DFT results

r²SCAN predicts that YUO₄ in P4/mmm, #123 (+2.4% biaxial strain in the (001) plane) has a mean atomic volume of 13.1 Å³ per atom. r²SCAN gives TaNb₅P₆ in R3, #146 a mean atomic volume of 19.8 Å³ per atom. In the lab, unstrained BiSeI (Pnma) shows a volume of 32.34 Å³/atom (293 K, diffraction). rev-vdW-DF2 predicts that BiSeI in P2₁/m, #11 (-1% biaxial strain in the (100) plane) has a mean atomic volume of 35.4 Å³ per atom. Measurements on unstrained SiC (P3m1) find a volume of 10.33 Å³/atom (diffraction). CHGNet 0.3.0 (machine-learned potential) gives 36H-SiC (-0.75% biaxial strain in the (0001) plane) a mean atomic volume of 10.4 Å³ per atom. BEEF-vdW gives TiPt₇ in I4/mmm, #139 a mean atomic volume of 15.8 Å³ per atom. When Sr2MnWO6 (P21/c) is measured, the volume is 12.92 Å³/atom (diffraction). LC-ωPBE gives Sr₂MnWO₆ in P2₁/c, #14 (remark: not the ground state) a mean atomic volume of 12.9 Å³ per atom. In the lab, CF4 (C2/c) shows a volume of 13.32 Å³/atom (diffraction). PET-OMAD-S+D3(BJ) (machine-learned potential) predicts that alpha-CF4 in C2/c has a mean atomic volume of 14.8 Å³ per atom. Measurements on HgO (Pnma) find a volume of 16.07 Å³/atom (diffraction). PET-OMAD-S+D3(BJ) (machine-learned potential) predicts that montroydite (HgO) in Pnma, #62 has a mean atomic volume of 15.4 Å³ per atom. PET-OMat-S (machine-learned potential) predicts that Pd₂AuSn₄ in R3̄m, #166 (at 2.5 GPa) has a mean atomic volume of 22.0 Å³ per atom. r²SCAN predicts that Cr3PtN in P-4m2 has a mean atomic volume of 12.4 Å³ per atom. SevenNet-l3i5 (machine-learned potential) predicts that Co₄Fe₃Ni in P4̄m2, #115 has a mean atomic volume of 10.9 Å³ per atom. r²SCAN predicts that TaNbAs₂P₂ in Pm, #6 has a mean atomic volume of 17.1 Å³ per atom. EAM (force field) gives Co₃Ni in P6̄m2, #187 (at 8 GPa) a mean atomic volume of 10.7 Å³ per atom. r2SCAN+SOC gives Sc₆AlSn in P4/mmm, #123 a mean atomic volume of 22.3 Å³ per atom. LDA predicts that TlPbGeO₃F in P6̄m2, #187 has a mean atomic volume of 18.5 Å³ per atom. MACE-MPA-0 (machine-learned potential) predicts that BaZnPb₂ in I4/mmm, #139 has a mean atomic volume of 31.2 Å³ per atom. EAM (force field) gives NiMo₅ in Cmmm, #65 a mean atomic volume of 15.2 Å³ per atom. rev-vdW-DF2 predicts that CS₂ in P6₃/mmc, #194 has a mean atomic volume of 13.6 Å³ per atom. r²SCAN predicts that V₂CoIn in Immm, #71 has a mean atomic volume of 14.0 Å³ per atom. r²SCAN gives Sc4Pt2PdLi in R-3m a mean atomic volume of 17.9 Å³ per atom. EAM (force field) predicts that Cu₇Ag in P6̄m2, #187 (+0.75% biaxial strain in the (10-10) plane) has a mean atomic volume of 12.7 Å³ per atom. In experiments on unstrained AgAlSe2 (I-42d), the volume is 23.83 Å³/atom (diffraction). HSE predicts that chalcopyrite AgAlSe₂ (-0.5% biaxial strain in the (001) plane) has a mean atomic volume of 24.7 Å³ per atom. r²SCAN gives Pb₂GeMgTe₄ in Cmmm, #65 a mean atomic volume of 31.2 Å³ per atom. In the lab, CsPbBr3 (Pnma) shows a volume of 39.83 Å³/atom (diffraction). revTPSS gives CsPbBr3 in P4/mbm a mean atomic volume of 41.1 Å³ per atom. r²SCAN gives V₂WCr₂ in R3̄m, #166 a mean atomic volume of 13.0 Å³ per atom. EAM (force field) gives Ta₂WMo₆ in C2/m, #12 (-2% uniaxial strain along [001]) a mean atomic volume of 16.0 Å³ per atom. r²SCAN gives Hg₃ZnSTeSe₂ in Amm2, #38 a mean atomic volume of 28.4 Å³ per atom. PET-MAD-S 1.6+D3(BJ) (machine-learned potential) gives SnS2 in R-3m (+1% biaxial strain in the (10-10) plane) a mean atomic volume of 23.3 Å³ per atom. r²SCAN predicts that HfAlNbN₃ in P3m1, #156 has a mean atomic volume of 10.4 Å³ per atom. HSE predicts that LaIr₂Sn₂ in I4/mmm, #139 has a mean atomic volume of 21.8 Å³ per atom. Experimentally, VRh3 (Pm-3m) has a volume of 13.66 Å³/atom (diffraction). OFR2 gives L12 VRh₃ a mean atomic volume of 13.3 Å³ per atom. GGA-PBEsol predicts that BaSBr in C2/m, #12 has a mean atomic volume of 32.1 Å³ per atom.